Computed values

| compound | space group | system | method | remark | result | lab value |
|---|---|---|---|---|---|---|
| rhombohedral Pb4 S2 Se1 Te1 | R-3m | (10-10) slab, thickness t = 3.7 Å | r²SCAN+rVV10 | - | VBM depth below vacuum 4.6 eV | - |
| cubic Ba2 O6 Pb1 Sc1 | Fm-3m | - | DFT (r2SCAN) | - | unit-cell edge length a 8.451 Å | - |
| trigonal C1 Ga6 Ti10 | P-31m | Ge on the Ga site (GeGa), 1/18 substitution | BEEF-vdW | - | D(E) averaged from about 0.4 eV below to about 0.4 eV above EF 0.939 states/eV per atom | - |
| monoclinic Ba4 Ge2 O1 | P21/m | Pb on the Ge site (PbGe) (site 1 of 2), 1/8 substitution | DFT-PBEsol | - | ΔE_sub 0.0 eV | - |
| HfTi3C2N2 | P4mm | Mo substituting for Ti (site 1 of 3), 1 in 12 | r²SCAN+rVV10 | - | ΔE_sub 3.1 eV | - |
| tetragonal Al1 Pd2 Sc1 Sr1 | I-4m2 | - | DFT (r2SCAN) | - | formation enthalpy -0.7 eV per atom | - |
| tetragonal As2 Ca1 Co2 | P4/nmm | (100) slab, thickness t = 8.1 Å | DFT (LDA) | doubtful: it includes the strain energy of another functional's geometry | surface energy per unit area 1.3 J/m² | - |
| orthorhombic Se3 Ta1 Te1 W1 | Imm2 | - | DFT (LDA) | - | D(E) averaged from about 0.4 eV below to about 0.4 eV above EF 0.465 states/eV per atom | - |
| monoclinic B3 Ga1 In1 Sb5 | Cm | - | DFT (r2SCAN) | - | D(E) averaged from about 0.4 eV below to about 0.4 eV above EF 0.079 states/eV per atom | - |
| cubic Co4 In1 Mn1 | F-43m | neutral Co-on-Mn antisite defect (CoMn), 24-atom host supercell | hybrid DFT (HSE06) | - | D(E) averaged from about 0.4 eV below to about 0.4 eV above EF 0.324 states/eV per atom; near-EF spin polarization -21.75 %; net spin magnetisation per cell 43.84 μB; largest local magnetic moment (spin contribution) 4.146 μB | - |
| shcherbinaite (vanadia) | - | (100) slab, thickness t = 8.8 Å | DFT (r2SCAN) | - | VBM depth below vacuum 7.5 eV | - |
| monoclinic S10 Ti2 Zr3 | C2/m | - | rVV10 | without LO-TO splitting | top zone-centre optical mode 350 cm⁻¹ | - |
| Hf3N4 | R-3m | (11-20) surface, 5.1 Å film | hybrid DFT (HSE06) | - | theoretical band gap 1.4 eV | bulk Hf3N4 (I-43d): band gap = 1.8 eV (at an unstated temperature, by x-ray absorption and emission) |
| tetragonal Fe1 Mg1 Sc2 | P4/mmm | (110) slab, thickness t = 4.4 Å | DFT (LDA) | - | magnetization M 0.3 μ_B/atom | - |
| tetragonal Ir4 Ru1 Y5 | P4/mmm | (101) slab, thickness t = 13.3 Å | GAM | doubtful: it includes the strain energy of another functional's geometry | surface energy per unit area 2.1 J/m² | - |
| monoclinic Pd4 Pt1 Ta2 | C2/m | (100) slab, thickness t = 8.9 Å | r²SCAN+rVV10+SOC | - | D(E) averaged from about 0.2 eV below to about 0.2 eV above EF 0.631 states/eV per atom | - |
| hexagonal C1 Ge1 Hf1 Zr1 | P-6m2 | W on the Zr site (WZr), 1/8 substitution | r²SCAN+SOC | - | D(E) averaged from about 0.4 eV below to about 0.4 eV above EF 0.381 states/eV per atom | - |
| rhombohedral Ba1 Ga4 Pt2 Rh1 | R-3m | Pd on the Rh site (PdRh), 1/4 substitution | hybrid DFT (HSE06) | - | ΔE_sub 0.1 eV | - |
| monoclinic Bi1 O6 Pb2 Ru1 | P21/c | - | SevenNet-l3i5 (machine-learned potential) | not the ground state | formation enthalpy -1.0 eV per atom | - |
| MnSbO4 | P2/c | - | DFT-PBEsol | - | formation enthalpy -1.5 eV per atom | - |
| AuAg5Zn6 | Cmmm | (010) surface, 19.7 Å film | hybrid DFT (HSE06) | - | D(E) averaged from about 0.2 eV below to about 0.2 eV above EF 0.231 states/eV per atom | - |
| MnIr3 | I4/mmm | neutral Ir-on-Mn antisite, 32-atom cell, Ir-rich | DFT (r2SCAN) | - | E_form 0.1 eV | - |
| Sr2SnO4 | P42/ncm | Pb substituting for Sr, 1 in 8 | N12 | - | ΔE_sub 3.7 eV | - |
| cubic Cr1 H6 Rb3 | Fm-3m | Sr on the Rb site (SrRb) (12-fold site), 1/12 substitution | r²SCAN+SOC | doubtful: the moment doesn't fit the electron count, so bands are partly filled on this k-mesh | net spin magnetisation per cell 11.74 μB; largest local magnetic moment (spin contribution) 2.990 μB; magnitude of the largest atomic orbital magnetic moment 0.016 μB | - |